DFT results

orthorhombic RuC2 (Pmmn) by DFT (PBE) -> cell volume per atom 10 Å^3/atom
rhombohedral ordered Cd0.5Zn0.5S (R3m) by DFT (PBEsol) -> cell volume per atom 22 Å^3/atom
tetragonal Hg2CaSb2 (I4/mmm) by DFT-LDA (remark: doubtful: it relaxed to a cell whose proportions differ from the given one's by over 8%) -> cell volume per atom 27 Å^3/atom
Zr3TiO8 (P-4m2) by SevenNet-0+D3(BJ) (machine-learned potential) -> cell volume per atom 11 Å^3/atom
high quartz (SiO2), under 4 GPa by PET-OMAD-S (machine-learned potential) -> cell volume per atom 13 Å^3/atom [expt.: SiO2 (P6222) at ambient pressure: volume 13.23 Å³/atom (diffraction)]
Sc4Al3N7 (Cm) by PET-OMat-S (machine-learned potential) -> cell volume per atom 10 Å^3/atom
orthorhombic Ta3W2 (Fmmm) by DFT (PBEsol) -> cell volume per atom 17 Å^3/atom
monoclinic ordered MoS1.75Se0.25 (Cm), +1% strain applied along the [010] axis by PET-MAD-S 1.6+D3(BJ) (machine-learned potential) -> cell volume per atom 18 Å^3/atom
monoclinic ZnMgGeSe4 (C2/m) by DFT (PBE) -> cell volume per atom 24 Å^3/atom
rhombohedral ordered Ta0.5Nb0.5C (R-3m), +3.6% equibiaxial strain in (0001) by PET-OMAD-S (machine-learned potential) -> cell volume per atom 11 Å^3/atom
orthorhombic CoLiRbO2 (Cccm) by PBE+U -> cell volume per atom 14 Å^3/atom
L12 GaFe3 by DFT (PBEsol) -> cell volume per atom 12 Å^3/atom [expt.: volume 12.67 Å³/atom (diffraction)]
tetragonal Zn6CdCaS8 (P-42m) by DFT-LDA -> cell volume per atom 21 Å^3/atom
pyroxene-type FeGeO3 by PBE+U -> cell volume per atom 12 Å^3/atom [expt.: volume 11.36 Å³/atom (diffraction)]
trigonal Co7Ge2Si2 (P3m1), -1% equibiaxial strain in (10-10) by DFT-LDA -> cell volume per atom 11 Å^3/atom
trigonal Al2YScO6 (P-3m1) by r2SCAN meta-GGA -> cell volume per atom 11 Å^3/atom
SiGe (P1), at 2.5 GPa by GFN1-xTB (tight binding) -> cell volume per atom 20 Å^3/atom
YScInN3 (Imm2) by r2SCAN meta-GGA -> cell volume per atom 13 Å^3/atom
ZrSe2 (P-3m1), at 2 GPa by PBE+D3(BJ) -> cell volume per atom 23 Å^3/atom
Cu2AuAl (Fm-3m), at 2.5 GPa by DFT (PBEsol) -> cell volume per atom 13 Å^3/atom
hexagonal Ru3LiSi2 (P6/mmm) by PET-OMat-S (machine-learned potential) -> cell volume per atom 16 Å^3/atom
monoclinic Al2In4N5P (Cm), +3.6% equibiaxial strain in (001) by DFT (PBEsol) -> cell volume per atom 16 Å^3/atom
cubic Os2CsO6 (Fd-3m), -1.5% equibiaxial strain in (001) by DFT (PBEsol) -> cell volume per atom 14 Å^3/atom
wurtzite AlSb (P6_3mc) by PET-OMat-S (machine-learned potential) -> cell volume per atom 30 Å^3/atom [expt.: AlSb (F-43m): volume 28.86 Å³/atom (diffraction)]
rhombohedral Ga6InAs7 (R3m), +1.6% equibiaxial strain in (11-20) by PET-MAD-S 1.6+D3(BJ) (machine-learned potential) -> cell volume per atom 24 Å^3/atom
tetragonal CuNaO (I4/mmm) by SevenNet-0 (machine-learned potential) -> cell volume per atom 16 Å^3/atom [expt.: volume 15.27 Å³/atom (diffraction)]
ZrSiO4 (Pmc21) by DFT (PBE) -> cell volume per atom 18 Å^3/atom [expt.: ZrSiO4 (I41/amd): volume 10.93 Å³/atom (diffraction)]
orthorhombic K6Cl5Br (Cmmm) by DFT (PBEsol) -> cell volume per atom 27 Å^3/atom
monoclinic ordered TiS1.5Se0.5 (Cm) by PBE+D3(BJ) -> cell volume per atom 19 Å^3/atom
orthorhombic ordered Si1.5Ge0.5C (Imm2), -3% equibiaxial strain in (001) by PET-OMat-S (machine-learned potential) -> cell volume per atom 13 Å^3/atom
cubic InNa3F6 (Fm-3m) by SCAN -> cell volume per atom 15 Å^3/atom
Zn4HfSiO8 (I-4) by DFT (PBEsol) -> cell volume per atom 12 Å^3/atom